formula, symmetry, case, experimental value, method, remark, calculated direct band gap [eV]
Mg3SSe2, Immm, under 2.5 GPa, -, DD-RSH-CAM, -, 3.266
LaScIn2N4, C2/m, -, -, DD-r2SCANH, -, 2.886
AlCs2H5, P4/mmm, -, -, r2SCANh, -, 3.679
Al2InN6Sc3, P3m1, -, -, HISS, -, 3.105
SeO2 (selenium(IV) oxide), Ama2, -, -, MN15-L, -, 4.863
AgGaSe2 (AGSe), P-4m2, -, "AgGaSe2 (I-42d): band gap 1.8 eV (powder, optical band gap)", GW (G0W0 from r2SCAN), -, 0.851
SnSi3, P3m1, "-3% uniaxial strain along [0001], other dimensions held", -, r2SCANh, doubtful, 0.657
Ba3O9PbSn2, P-3m1, -, -, DFT-r2SCAN, -, 0.652